Simulation summary

Task: estimate the PET-OMat-S (machine-learned potential) result for In3GaSb4 (Cm).
Answer: B_0 37 GPa

Q: What does MACE-MPA-0+D3(BJ) (machine-learned potential) give for ordered BiTe0.5Se0.5 (P3m1, #156)?
A: The B_0 is 43 GPa.

Task: estimate the DFT (PBEsol) result for ordered Sn0.5Ge0.25Si0.25O2 (Cmmm, #65).
Answer: B_0 226 GPa

Q: What does PET-OMAD-S (machine-learned potential) give for Heusler AlTaRu2 (Fm-3m)?
A: The B_0 is 237 GPa.

Task: estimate the SevenNet-0 (machine-learned potential) result for BaSr2Ti3O9 (P-3m1, #164).
Answer: B_0 164 GPa

Task: estimate the PET-MAD-S 1.6 (machine-learned potential) result for ordered Si0.5Ge0.5 (Cm, #8).
Answer: B_0 78 GPa

Task: estimate the DFT-LDA result for ordered HgS0.6Se0.4 (R3m, #160).
Answer: B_0 61 GPa

Q: What does DFT (PBEsol) give for niobium monophosphide (NbP) (I41md, #109)?
A: The B_0 is 203 GPa.
Experimentally, it has a bulk modulus of 207 GPa (synchrotron XRD in a diamond anvil cell).

Task: estimate the PET-OMat-S (machine-learned potential) result for Zr3Ge3N8 (R-3m, #166).
Answer: B_0 178 GPa

Task: estimate the SevenNet-l3i5+D3(BJ) (machine-learned potential) result for HfSi5N8 (R-3m).
Answer: B_0 301 GPa

Q: What does revPBE give for cadmium tin diarsenide (CdSnAs2) (R-3m, #166)?
A: The B_0 is 60 GPa.

Task: estimate the SevenNet-0 (machine-learned potential) result for ordered In0.25Ga0.75As0.5Sb0.5 (Pm, #6).
Answer: B_0 42 GPa